Calculated properties

TlMo₆Se₈ [R3̄, rhombohedral]; r²SCAN; formation energy -0.61 eV per atom
CsAuTe [Pmma, orthorhombic]; HSE; mean atomic volume 42.5 Å3/atom; vs experiment: volume = 39.55 Å³/atom (diffraction)
BaYb₃O₄ [I4/mmm, tetragonal]; r²SCAN; theoretical density 9.56 g/cc; formation energy ΔEcp relative to the most competing phases 151 meV per atom; atomization energy per atom 5.36 eV per atom
ZrO₂ [C2/m, monoclinic]; GGA-PBEsol; theoretical density 4.64 g/cc; vs experiment: ZrO2 (baddeleyite, P21/c): density = 5.89 g/cm³
TlB₆ [Pm3̄m, cubic]; r²SCAN; bulk modulus K 136 GPa
SnSe [P4/nmm]; GGA-PBE; formation energy -0.29 eV per atom; vs experiment: SnSe (Pnma): formation enthalpy = -92 kJ/mol (298 K)
Cs₅Co₂O₆(O₂) [C2/m, monoclinic]; r2SCAN+U; theoretical density 4.48 g/cc; formation energy ΔEcp relative to the most competing phases 62 meV per atom
Hf₂WTc₃ [Ama2, orthorhombic]; r²SCAN; theoretical density 13.50 g/cc; formation energy ΔEcp relative to the most competing phases 81 meV per atom; atomization energy per atom 6.92 eV per atom; D(EF) 0.96 per eV per atom
LiMgCoH₆ [P4/nmm, tetragonal]; r²SCAN; net magnetization 0.00 μB/atom
CoCr₂O₄ spinel, double counting: following, kelvin: 600; PBEsol+DMFT at 600 K; percentage of magnetic-ion-derived states at the poorer edge of the DMFT gap Eg, reported as 0 if Eg is zero or set by a wide band 38 %; site-averaged persistent magnetic moment μ_Co in DMFT 2.9 μB
Li₃Ni₂AlO₆ [C2/m, monoclinic]; r2SCAN+U; largest atomic magnetic moment 0.98 μB; spontaneous magnetization 0.00 T; FM stabilisation energy against the most favourable competing order -6 meV per magnetic atom
Ba2CaIrO6 [Fm-3m]; r2SCAN+rVV10; formation energy -2.46 eV per atom